DFT results

Formula; Symmetry; System; Functional; Remark; Result; measured
Nd2Fe4Co13; R3m; -; r2SCAN; -; cell volume per atom 13.2 Å3/atom; -
Al₄C₂SeS; I-4; Cr(Al) defect; r2SCAN, against HSE06's band edges; -; "donor depth below Ec 0.82 eV; acceptor level above the VBM 2.26 eV; deepest defect energy level (above the VBM or below the CBM, whichever is closer) 0.82 eV; defect luminescence band maximum 1.06 eV; classical capture barrier 0.71 eV"; -
Mg₂BiO₄; Pmna; Va(Bi)⁰ defect; r2SCAN; -; total magnetic moment change ΔM upon vacancy formation 0.00 μ_B; -
ZnCu₁₈Sr₁₇P₁₈; C2; -; HSE06; -; calculated energy gap 0.41 eV; -
Pt₈Ni; I4/mmm; -; r2SCAN; -; cell volume per atom 14.9 Å3/atom; -
Al₄CoFe₉; R-3m; -; r2SCAN; -; ΔHf -0.18 eV atom⁻¹; -
zinc-blende GaSb(100) slab; F-43m; -; r2SCAN; -; surface energy γ 0.75 J/m2; -
scheelite-type MoBaO₄; -; -; HSE06; -; "calculated minimum direct energy gap 5.56 eV; bandgap calculated with spin–orbit coupling (SOC) 5.55 eV"; band gap 4.43 eV (Urbach fit of absorption edge), optical gap 4.5 eV (scheelite, powder, ball-milled 5 h at 500 rpm, crystallite size 24 nm, UV-Vis absorption)
In₂Ag₂Se₃S; C2; Mg(In) defect; a hydrogen-like model (on r2SCAN+rVV10's band mass); a hydrogen-like estimate; "acceptor level above the VBM 0.04 eV; deepest defect energy level (above the VBM or below the CBM, whichever is closer) 0.04 eV"; -
AlZr₅Sb₃; P6₃/mcm; -; r2SCAN; -; cell volume per atom 21.2 Å3/atom; -
CaLaNi; Cmcm; -; r2SCAN; -; "shear modulus μ 11 GPa; Young's modulus 30 GPa"; -
Sn₁₆VCa₄₇O₁₆; I4/mmm; -; r2SCAN; -; "calculated density 3.83 g/cc; formation energy with respect to competing phases 14 meV atom⁻¹; atomization energy per atom 4.28 eV atom⁻¹; total DOS at the Fermi energy 0.00 per eV per atom"; -
SnPb₃Te₄; P4/mmm; -; r2SCAN; -; bulk modulus K 42 GPa; -
L10 NiFe(101) slab; -; sites: 2; the study of adsorption in the RPA (on RPBE's orbitals and structures); -; E_top − E_other for CO (RPA, most favorable other site) 0.25 eV; -
VBaKO₄; Pnma; -; r2SCAN; -; ΔHf -2.89 eV atom⁻¹; -
HfSe₂Cl₂; C2/m; -; HSE06+D3; -; cell volume per atom 23.4 Å3/atom; -